{"formula": "monoclinic FeF2", "sg": "P2/m, no. 10", "xc": "r2SCAN+U+rVV10", "volume [Å³/atom]": 12, "measured": "FeF2 (P42/mnm): volume = 12.16 Å³/atom (diffraction)"}
{"formula": "orthorhombic GaHg2F5", "sg": "Immm, no. 71", "xc": "DFT (PBE)", "energy of formation [eV/atom]": -1.9}
{"formula": "Hf3Ni2PtSn3", "sg": "Imm2", "xc": "r2SCAN meta-GGA", "theoretical least direct gap [eV]": 0.74}
{"formula": "orthorhombic Cr4Mn3CuO12", "sg": "Imm2, no. 44", "xc": "r2SCAN meta-GGA", "volume [Å³/atom]": 10}